crystal	symmetry	system	functional	V/N [Å3/atom]	experiment
AlSb	-	+1% (111) biaxial strain	PBE	30.6	unstrained AlSb (F-43m): volume = 28.86 Å³/atom (diffraction)
Pb2TiHfO6	P4/mmm	at 8 GPa	PET-MAD-S 1.6 (machine-learned potential)	12.6	-
bulk Janus 3R-MoSSe	-	-	r2SCAN+D3(BJ)	19.0	-
Mg3PH3	Pm-3m	-	PBEsol	15.7	-
TiNiGeSi	Pmn21	-	SevenNet-0 (machine-learned potential)	14.2	-
monoclinic In3TeSeS	Cm, No. 8	-1% (100) biaxial strain	PET-MAD-S 1.6+D3(BJ) (machine-learned potential)	30.2	-
L12 Pt3Pb	Pm-3m	-	rVV10	18.1	volume = 16.71 Å³/atom (diffraction)
NiAs-type SnCu	P63/mmc, No. 194	+0.5% uniaxial deformation along [0001]	LDA	18.0	unstrained SnCu (P63/mmc): volume = 19.33 Å³/atom (diffraction)